Calculated properties

CaCo6B4 [P6/mmm] | DFT (PBE) | lattice parameter a 5.283 Å | unit cell dimension c 5.161 Å
Sn5Se2Te3 [R-3m], -1.2% [0001] uniaxial strain | r2SCAN meta-GGA | lattice parameter a 4.426 Å | unit cell dimension c 53.16 Å | density 6.264 g/cm3 | average distance from each atom to its closest neighbor 3.095 Å | shortest bond length from Te to its first coordination sphere 3.160 Å | first-shell Te bond distance (max.) 3.168 Å
TiBiFe2O6 [R3] | MACE-MPA-0 (machine-learned potential) | elastic tensor component C44 21.02 GPa
MgYGaSnN4 [Pm] | DFT-LDA | formation enthalpy -0.88 eV per atom
MoSSe [P3m1] | rev-vdW-DF2 | volume per atom 18.9 A^3/atom
Pb3SnTe4 [Cmmm] | r2SCAN meta-GGA | bulk modulus K 42 GPa
CaSrHf2O6 [Amm2] | SevenNet-l3i5 (machine-learned potential) (remark: without LO-TO splitting) | highest phonon wavenumber at q = 0 (without LO–TO splitting) 766 cm^-1
MgLa6In [P4/mmm] | PET-OMAD-S (machine-learned potential) | minimum optical phonon frequency ω_min at the Γ point (imaginary modes negative) 16.98 cm^-1
Bi2Te3, sheet | WC | theoretical VBM–CBM gap 0.95 eV
SiSn [P63/mmc] | DFT (PBEsol) | volume per atom 21.9 A^3/atom
Ir2NiGe2Si [P3m1], at the lattice parameters of Co2NiGe2Si | r2SCAN meta-GGA | theoretical VBM–CBM gap 0.00 eV
manganese metagermanate [R3c] | r2SCAN meta-GGA | largest on-site spin moment 4.502 μ_B; vs measured: MnGeO3 (orthorhombic, Pbca): ordered moment 4.37 μB (for Mn, 1.1 K, Mn I site)
2H-tungsten diselenide | r2SCAN+rVV10 | volume per atom 20.7 A^3/atom; vs measured: volume 20.26 Å³/atom (diffraction)
MgB2Ge2 [Pnnm] | MACE-MPA-0 (machine-learned potential) | formation enthalpy 0.27 eV per atom
SnSiO4 [I41md], +2.4% (001) biaxial strain, out-of-plane dimension fixed | DFT (PBEsol) | direction-averaged hole mass m_h (harmonic mean) 1.485 mₑ | total energy per atom referenced to zero strain 12.94 meV per atom | mean in-plane stress (negative in compression) 8.430 GPa
gamma-TeO2 [P212121], +0.75% biaxial strain in the (001) plane | DFT (PBE) | volume per atom 17.0 A^3/atom; vs measured: unstrained TeO2 (P212121): volume 15.23 Å³/atom (diffraction)